Calculated properties

## (112)-oriented orthorhombic SrAgIn4 surface (Cmcm)
r2SCAN results
surface energy: 0.58 J/m²

## BaTa2O6 (Fm-3m)
r2SCAN results
formation energy: -3.21 eV per atom

## monoclinic Mn3OF5 (C2/m)
r2SCAN+U results
bulk modulus: 101 GPa

## rhombohedral perovskite lanthanum gallium oxide
HSE06 results
calculated band gap: 5.43 eV
lab value: LaGaO3 (Pnma): band gap 4.4 eV

## tetragonal Rb2OsO5 (I4mm)
r2SCAN results
net magnetic moment: 0.00 μB per atom

## (011)-oriented orthorhombic NiRhB surface (Pnma), without spin polarization
r2SCAN results
work function: 5.03 eV

## monoclinic Cu2MgSiTeSe3 (Cm)
r2SCAN results
density: 4.86 g/cm³
energy above competing phases: 47 meV/atom
cohesive energy: 3.56 eV/atom

## (100)-oriented tetragonal PbSiO4 surface (I-4)
r2SCAN results
ionization potential: 8.24 eV

## cubic Ag3Sb (Fm-3m)
r2SCAN results
formation energy: 0.11 eV per atom
lab value: Ag3Sb (Pmm2): formation enthalpy 1.13 kJ/mol, or 0.002928 eV/atom (powder, EMF of galvanic cells against temperature)

## SrCd2P2 (P-3m1)
r2SCAN with independent particles and HSE06's gap, where absorption reaches 1 per μm results
photon energy at which absorption reaches 1 per μm: 1.56 eV

## B2 LiHg
r2SCAN results
shear modulus: 19 GPa
Young's modulus: 48 GPa

## trigonal InGeSe3 (P-31m)
Boltzmann equation in r2SCAN+rVV10 results
share of the lattice thermal conductivity that is tunnelling between modes at 300 K by the Boltzmann equation in r2SCAN: 3.65 %
ratio of the lattice thermal conductivity in r2SCAN with dispersion forces at 300 K in the best direction to that in the worst: 3.58
lattice thermal conductivity in its worst direction at 300 K by the Boltzmann equation in r2SCAN: 1.28 W/(m K)
mean width of the phonons, as a share of their frequency, in r2SCAN with dispersion forces at 300 K: 1.9 %
mean lattice thermal conductivity at 300 K by the Boltzmann equation in r2SCAN: 3.47 W/(m K)

## (0001)-oriented hexagonal Ba2Au7In12 surface (P-6)
r2SCAN results
surface energy: 0.59 J/m²

## orthorhombic dinickel orthosilicate (Pnma)
r2SCAN results
net magnetic moment: 0.00 μB per atom

## (210)-oriented Cr3Si-type Nb3Si surface
r2SCAN results
surface energy: 2.23 J/m²

## tetragonal LaRhAl6 (P4/mmm)
linear response in r2SCAN results
electron-phonon coupling λ in r2SCAN, with any correction for spin-orbit coupling: 0.30